SmOBr (space group R-3m); HSE06 hybrid DFT (remark: 4f levels left out); calculated Eg 4.8 eV
SbF3 (space group Ama2), start: r²SCAN; GW (G0W0@r2SCAN); calculated Eg 7.5 eV [expt.: optical gap 4.3 eV (UV-vis-NIR absorption edge)]
Na2PdCl6 (space group R-3); HSE06 hybrid DFT; calculated Eg 2.5 eV
NaWNF4 (space group Cc); HSE06 hybrid DFT; calculated Eg 4.2 eV
Cs2LiAlF6 (space group Fm-3m); HSE06 hybrid DFT; calculated Eg 9.3 eV
Na2B2O3(OH)2 (space group P2/c); HSE06 hybrid DFT; calculated Eg 6.4 eV
AlGeSe (space group R-3m); G0W0 with spin-orbit coupling; calculated Eg 1.6 eV
Li2ZnSiS4 (space group Pmn21); G0W0 with spin-orbit coupling; calculated Eg 4.9 eV [expt.: Li2ZnSiS4 (orthorhombic): band gap 3.9 eV]